{"compound": "TaW₃S₆Te₂", "space_group": "P6̄m2", "system": "+1.5% equibiaxial strain in (0001)", "method": "PBE+D3(BJ)", "computed band gap Eg [eV]": 0.0}
{"compound": "Ca₃GeS", "space_group": "Imma", "system": "-4.5% [010] uniaxial strain", "method": "HSE06@PBE", "computed band gap Eg [eV]": 0.9}
{"compound": "cubic BAs", "method": "PBEsol", "computed band gap Eg [eV]": 1.1, "measured": "band gap = 1.8 eV (approximate value)"}
{"compound": "CdZnSn₄O₁₀", "space_group": "Amm2", "system": "+2% equibiaxial strain in (010)", "method": "optB88-vdW", "computed band gap Eg [eV]": 0.7}
{"compound": "Gd2O3", "space_group": "Ia-3", "method": "r2SCAN", "computed band gap Eg [eV]": 3.8, "measured": "band gap = 5.6 eV"}
{"compound": "WMoO₆", "space_group": "Amm2", "method": "HSE06@PBE", "computed band gap Eg [eV]": 3.0}
{"compound": "GeSc2Se2Te2", "space_group": "I-4m2", "method": "SCAN", "computed band gap Eg [eV]": 0.3}
{"compound": "SnGe", "space_group": "P6₃mc", "system": "-2.4% [0001] uniaxial strain", "method": "PBE", "computed band gap Eg [eV]": 0.0}
{"compound": "Li₄NH", "space_group": "I4₁/a", "method": "PBEsol", "computed band gap Eg [eV]": 1.9}
{"compound": "zinc-blende GaAs", "space_group": "F-43m", "system": "+2% uniaxial strain along [111]", "method": "PBEsol", "computed band gap Eg [eV]": 0.3, "measured": "unstrained GaAs (zincblende, F-43m): band gap = 1.42 eV (297 K, earlier measurement quoted from literature)"}
{"compound": "ScGaB₂N₄", "space_group": "P4̄2m", "system": "+1.6% [110] uniaxial strain", "method": "r²SCANh", "computed band gap Eg [eV]": 3.4}
{"compound": "ZrHf₃O₈", "space_group": "Pmmm", "method": "r2SCAN", "computed band gap Eg [eV]": 4.2}